| crystal | symmetry | system | method | remark | result | experiment |
|---|---|---|---|---|---|---|
| ordered WSe$_{0.25}$S$_{1.75}$ | Cm | -2.4% isotropic strain within the (100) plane | PBE+D3(BJ) | - | mean atomic volume 17 Å³ per atom | - |
| phenacite-type germanium nitride | - | +3% isotropic strain within the (0001) plane | r²SCAN | doubtful | harmonic mean of the directional hole effective masses 2.466 m_e | - |
| wurtzite gallium arsenide | P6$_{3}$mc | +1.2% uniaxial deformation along [0001] | GFN1-xTB (tight binding) | - | E$_{strain}$ 1.153 meV atom⁻¹; uniaxial stress (+ tensile, − compressive) 1.261 GPa | - |
| SnPb$_{3}$ | P3m1 | at 1.5 gigapascals | PET-OMat-S (machine-learned potential) | - | mean atomic volume 40 Å³ per atom | - |
| ilmenite-type MnSnO3 | R-3 | -2.25% biaxial strain in the (0001) plane, other dimensions held | PBE | - | maximum atom-resolved spin moment 4.409 μ_B; E$_{strain}$ 16.31 meV atom⁻¹; mean in-plane stress σ$_{∥}$ (positive = tensile) -9.343 GPa | - |
| Cd$_{2}$Zn$_{8}$S$_{8}$TeSe | Pm | under uniaxial strain of +1.5% in the [100] direction, other dimensions fixed | PBEsol | - | theoretical direct band gap 0.497 eV | - |
| AlSb | F-43m | +1.5% uniaxial strain along [001] | PBEsol | - | theoretical direct band gap 1.380 eV | unstrained AlSb (zincblende, F-43m): smallest direct gap 2.2 eV (300 K) |
| B$_{5}$AsSb$_{4}$ | R3m | - | WC | - | harmonic mean of the directional hole effective masses 0.214 m_e | - |
| L10 CoPt | P4/mmm | no spin | PBEsol | - | mean atomic volume 13 Å³ per atom | CoPt (P4/mmm): volume 13.34 Å³/atom (diffraction) |
| NiCuAl2 | P4/mmm | +3% uniaxial strain along [001], other dimensions held | PBEsol | - | lowest ω$_{opt}$(Γ) (< 0 if imaginary) 139.8 cm⁻¹ | - |
| 4H-ZnS | P63mc | -1.6% biaxial strain in the (0001) plane | PBEsol | - | E$_{strain}$ 5.283 meV atom⁻¹; mean in-plane stress σ$_{∥}$ (positive = tensile) -2.627 GPa | - |
| TiNbGe$_{2}$ | Cmmm | +3.6% [010]/[001] shear strain | PBE | - | density of states N(E) averaged over approximately E$_{F}$ ± 0.2 eV 0.530 states/eV per atom; E$_{strain}$ 2.394 meV atom⁻¹; τ 1.263 GPa | - |
| ordered Si$_{0.5}$Ge$_{0.5}$ | P6$_{3}$/mmc | - | rSCAN | - | density of states N(E) averaged over approximately E$_{F}$ ± 0.2 eV 0.341 states/eV per atom; ΔE relative to Imm2 458.3 meV atom⁻¹ | - |
| InGa$_{3}$AsSb$_{3}$ | R3m | - | r²SCAN | doubtful: it includes the strain energy of another functional's geometry | formation energy from the elements -0.2 eV per atom | - |
| AlSc$_{2}$InN$_{4}$ | I4/mmm | - | PBEsol | - | bulk modulus 209 GPa | - |
| WCrTe$_{4}$ | P$\bar{6}$m2 | -1.2% isotropic strain within the (0001) plane | rev-vdW-DF2 | - | mean in-plane stress σ$_{∥}$ (positive = tensile) -1.361 GPa | - |
| MgAg$_{2}$ | Immm | -2.25% uniaxial deformation along [001] | r²SCAN | - | lowest ω$_{opt}$(Γ) (< 0 if imaginary) 102.4 cm⁻¹ | - |
| SnPtS2Se2 | - | sheet | PBEsol | - | theoretical direct band gap 1.511 eV | - |
| ordered GaP$_{0.5}$As$_{0.5}$ | P3m1 | - | WC | - | theoretical VBM–CBM gap 0.6 eV | GaP0.5As0.5 (alloy, F-43m): band gap 2.0 eV (300 K) |
| ordered AlTe$_{0.5}$Se$_{0.5}$ | - | sheet | PET-OMAD-S (machine-learned potential) | - | average in-plane Young's modulus Y$_{2D}$ 56.52 N/m | - |
| AgSn2 | Fm-3m | - | MACE-MPA-0 (machine-learned potential) | - | formation energy from the elements 0.0 eV per atom | - |
| Bi$_{3}$Sb | Pm | +0.75% uniaxial deformation along [001] | MACE-MPA-0 (machine-learned potential) | - | mean atomic volume 36 Å³ per atom | - |
| Ta$_{3}$Mo$_{2}$C$_{5}$ | Immm | - | PBE | - | lowest ω$_{opt}$(Γ) (< 0 if imaginary) 93.35 cm⁻¹ | - |
| LiMn$_{4}$Co$_{3}$O$_{12}$ | Im$\bar{3}$ | - | PBE+U | - | formation energy from the elements -1.6 eV per atom | - |
| cubic barium zirconate | Pm$\bar{3}$m | +1% isotropic strain within the (111) plane | PBE | - | mean atomic volume 15 Å³ per atom | unstrained BaZrO3 (Pm-3m): volume 14.73 Å³/atom (diffraction) |
| Sc$_{5}$Al$_{2}$N$_{7}$ | R$\bar{3}$m | -2% uniaxial deformation along [0001] | PBE | - | mean transverse normal strain 0.355 % | - |
| Na$_{2}$Pb$_{2}$Cl$_{3}$I$_{3}$ | P$\bar{4}$m2 | at 2 gigapascals | PBE | - | theoretical VBM–CBM gap 1.5 eV | - |
| In$_{4}$BP$_{3}$Sb$_{2}$ | R3m | - | r²SCAN | doubtful: it includes the strain energy of another functional's geometry | formation energy from the elements 0.1 eV per atom | - |
| Pb$_{2}$ZrTiO$_{6}$ (PZT 50/50) | P4mm | -1% uniaxial deformation along [110] | SCAN | - | harmonic mean of the directional hole effective masses 0.533 m_e; E$_{strain}$ 0.646 meV atom⁻¹; uniaxial stress (+ tensile, − compressive) -1.596 GPa | - |
| HfVTi2O8 | Cmm2 | +0.5% biaxial strain in the (100) plane | LAK | - | maximum atom-resolved spin moment 0.975 μ_B | - |
| AlSe (aluminum monoselenide) | - | sheet | r²SCAN | - | harmonic mean of the directional hole effective masses 2.696 m_e | - |
| InAl3O6 | Pm | - | PBEsol | - | mean atomic volume 15 Å³ per atom | - |